DFT results

TiTa5NiPt (space group Pmm2); DFT-LDA; volume per atom: 16 Å3/atom
trigonal Sr2Ni3 (space group P-3m1); DFT (PBEsol); volume per atom: 24 Å3/atom
stannite Cu2ZnGeSe4 (space group I-42m); r2SCAN meta-GGA; volume per atom: 22 Å3/atom; vs measured: volume 21.73 Å³/atom (diffraction)
orthorhombic TiW2Al9 (space group Fmmm); PET-OMAD-S (machine-learned potential); volume per atom: 15 Å3/atom
triclinic Mg2Zn3S2O3 (space group P1); HSE06 hybrid DFT; volume per atom: 15 Å3/atom
tetragonal IrInO4 (space group I41md); DFT (PBEsol); volume per atom: 12 Å3/atom
Ca2CdPAs (space group Cmc21); r2SCAN meta-GGA; volume per atom: 25 Å3/atom
FePtTe4 (space group P2/m); SevenNet-0 (machine-learned potential); volume per atom: 24 Å3/atom
cubic InBi (space group F-43m); r2SCAN meta-GGA; volume per atom: 39 Å3/atom; vs measured: InBi (P4/nmm): volume 29.88 Å³/atom (diffraction)
monoclinic RbLiCd3O4 (space group Cm); DFT (PBEsol); volume per atom: 15 Å3/atom
monoclinic Ti2TlInSn2 (space group Pm); DFT (PBEsol); volume per atom: 21 Å3/atom
SrAu2Zn2 (space group I4/mmm); r2SCAN+D3(BJ); volume per atom: 21 Å3/atom
rhombohedral BeZn3Te3S (space group R3m); SCAN+rVV10 (remark: doubtful: the cell isn't fully relaxed); volume per atom: 24 Å3/atom
trigonal Hf3Co2NiSi3 (space group P3m1); r2SCAN+rVV10; volume per atom: 16 Å3/atom
rhombohedral Ba2SrLu4O9 (space group R3); HSE06 hybrid DFT; volume per atom: 16 Å3/atom
tetragonal Nb5S2 (space group I4/mmm); DFT (PBEsol); volume per atom: 17 Å3/atom
cubic BaWO3 (space group Pm-3m); PET-OMat-S (machine-learned potential); volume per atom: 15 Å3/atom
orthorhombic ordered Ba0.5Ca0.5MgBi2 (space group Imma); DFT (PBEsol); volume per atom: 31 Å3/atom
tetragonal ordered Ta0.5Nb0.5Co3 (space group P4/mmm); r2SCAN meta-GGA; volume per atom: 12 Å3/atom
orthorhombic BaMgGe (space group Cmcm); SevenNet-0 (machine-learned potential); volume per atom: 32 Å3/atom; vs measured: BaMgGe (P4/nmm): volume 28.42 Å³/atom (diffraction)
rhombohedral Pd2AgSn4 (space group R-3m); r2SCAN+D3(BJ); volume per atom: 22 Å3/atom
orthorhombic BaIr (space group Pnma); PET-OMat-S (machine-learned potential); volume per atom: 31 Å3/atom
monoclinic In3NPSb (space group Cm); HSE06 hybrid DFT; volume per atom: 25 Å3/atom
triclinic B5P2AsBi2 (space group P1); HSE03; volume per atom: 15 Å3/atom